Simulation summary

As2In4NP (space group I-4)
functional: PBEsol
formation energy from the elements: -0.08 eV/atom

Al4SrY (space group I-4m2)
functional: r2SCAN
formation energy from the elements: -0.32 eV/atom

ordered PtSe1.5Te0.5 (space group P3m1), [1-100] axis strained uniaxially by -1%
functional: HSE06+D3(BJ)
density of electronic states g(E) within roughly 0.2 eV on either side of the Fermi level: 0.215 states/eV per atom
elastic strain energy: 0.953 meV per atom
uniaxial tensile stress (negative in compression): -1.497 GPa

Ru3W (space group P6_3/mmc)
functional: MACE-MPA-0 (machine-learned potential)
formation energy from the elements: -0.08 eV/atom

HfTa2 (space group P6/mmm)
functional: r2SCAN
wavenumber of the lowest-lying optical phonon at the Brillouin zone centre (negative if imaginary): -60.99 cm-1

CdO3V (space group Cmcm)
functional: PBEsol+SOC
maximum site-projected spin moment: 0.973 Bohr magnetons
largest magnitude of the atomic orbital moment μ_L: 0.025 Bohr magnetons

Cu2GaSnSr (space group Imm2)
functional: PBEsol
mass per unit volume: 6.745 g/cm^3
average nearest-neighbour interatomic distance: 2.648 Å
unit cell dimension a: 4.246 Å
b: 4.247 Å
lattice constant c: 11.01 Å
average first-shell bond length around the Cu site: 2.717 Å

CoMgSb (space group F-43m)
functional: PBEsol
intrinsic resistivity at 300 K: 12.2 μΩ·cm

CdMgS6Zn4 (space group Pmm2)
functional: PBEsol
volume per atom: 20.6 A^3/atom

Ca6Ni3Pd2Rh (space group Immm)
functional: HISS
computed bandgap: 0.00 eV

CsKS (space group F-43m)
functional: PET-OMat-S+D3(BJ) (machine-learned potential)
remark: without LO-TO splitting
highest Γ-point phonon frequency: 146 cm-1

wolframite NiO4W
functional: PBEsol+SOC
remark: not the ground state
maximum site-projected spin moment: 1.541 Bohr magnetons
largest magnitude of the atomic orbital moment μ_L: 0.163 Bohr magnetons
measured: ordered moment = 2.25 μB (for Ni, by neutron diffraction, on a single crystal)